First-principles data

Crystal, Space group, System, Theory, Remark, Result, measured
TiNb7, #123, -, hybrid DFT (HSE06), -, volume 17.7 Å³ per atom, -
ZrCdGa2, P4/mmm, -, DFT (r2SCAN), without LO-TO splitting, ω_max(Γ) 213 cm-1, -
TiPtCu2, Cmcm, -, DFT (PBEsol), -, bulk elastic modulus 188 GPa, -
TaAgGa2, #123, -, DFT (r2SCAN), -, lowest ω_opt(Γ) (< 0 if imaginary) 93.17 cm-1, -
spinel MgTi2O4, -, +2% biaxial strain parallel to (110), PET-OMat-S (machine-learned potential), -, ΔE vs. the undeformed cell 6.307 meV/atom; direction-averaged in-plane stress σ_ip (positive for tension) 4.690 GPa, -
WSSe, #187, -, DD-r2SCANH, -, calculated band-gap energy 1.42 eV, "WSSe (P3m1): optical gap = 1.9 eV (film, 1 layer, 0 K, photoluminescence)"
Rb3KTe2, #115, -, PET-MAD-S 1.6 (machine-learned potential), -, bulk elastic modulus 13 GPa, -
SrMgSi, #131, -, DFT (PBEsol), -, lowest ω_opt(Γ) (< 0 if imaginary) -45.10 cm-1, -
ZrTaV2Ge2, #99, -, SG4, -, volume 15.7 Å³ per atom, -
Cu2InGaSe2Te2, #5, -1.5% biaxial strain parallel to (001), hybrid DFT (HSE06), -, volume 25.8 Å³ per atom, -
ScLuO3, #187, -, DFT (r2SCAN), -, hole effective mass m_h* harmonically averaged over directions 1.998 mₑ, -
InGa2AlAs4, #25, -, M08-HX, -, calculated smallest direct gap 3.750 eV, -
SrAg2S2, P-3m1, -, WC, -, calculated band-gap energy 0.70 eV, -
NiPd2Zn, #225, -, mBEEF, -, E_f -0.30 eV/atom, -
In3GaAs3Sb, Pm, "+1.5% uniaxial strain along [001], other dimensions held", SOGGA11, -, ΔE vs. the undeformed cell 1.462 meV/atom; uniaxial stress (tension positive) 1.228 GPa, -
Cs2SeF2Br3Cl, #42, -, PET-MAD-S 1.6 (machine-learned potential), -, volume 31.8 Å³ per atom, -